{"formula": "Hf4TiCrN6", "sg": "Cmmm", "xc": "PET-OMat-S (machine-learned potential)", "volume [Å³ per atom]": 11.0}
{"formula": "TaNbAsP", "sg": "Imm2", "xc": "PET-MAD-S 1.6 (machine-learned potential)", "volume [Å³ per atom]": 16.7}
{"formula": "AlGa2N3", "sg": "Cmc21", "xc": "DFT (LDA)", "volume [Å³ per atom]": 10.9}
{"formula": "Lu4Ag2LiCuS8", "sg": "Cm", "xc": "PET-OMAD-S (machine-learned potential)", "volume [Å³ per atom]": 20.4}
{"formula": "Fe4NiPd3B8", "sg": "Cm", "xc": "MACE-MPA-0 (machine-learned potential)", "volume [Å³ per atom]": 8.9}
{"formula": "Li3Ga2", "sg": "R-3m", "xc": "DFT-r2SCAN", "remark": "doubtful", "volume [Å³ per atom]": 14.8, "measured": "volume = 15.30 Å³/atom (diffraction)"}
{"formula": "face-centered cubic Pt", "xc": "SCAN", "volume [Å³ per atom]": 14.8, "measured": "volume = 15.08 Å³/atom (diffraction)"}
{"formula": "K2TaBiO6", "sg": "Fm-3m", "xc": "DFT-PBEsol", "volume [Å³ per atom]": 13.5}
{"formula": "Cu3Sn", "sg": "P63/mmc", "xc": "DFT-PBEsol", "volume [Å³ per atom]": 13.9, "measured": "Cu3Sn (Cmcm): volume = 14.28 Å³/atom (293 K, diffraction)"}
{"formula": "Hf2Zr2TaNbN6", "sg": "Amm2", "xc": "DFT-r2SCAN", "volume [Å³ per atom]": 11.5}
{"formula": "SnSiO4", "sg": "F222", "xc": "rigid-ion Morse (force field)", "volume [Å³ per atom]": 18.2}
{"formula": "SnGeSi14", "sg": "Cm", "xc": "DFT-PBEsol", "volume [Å³ per atom]": 21.0}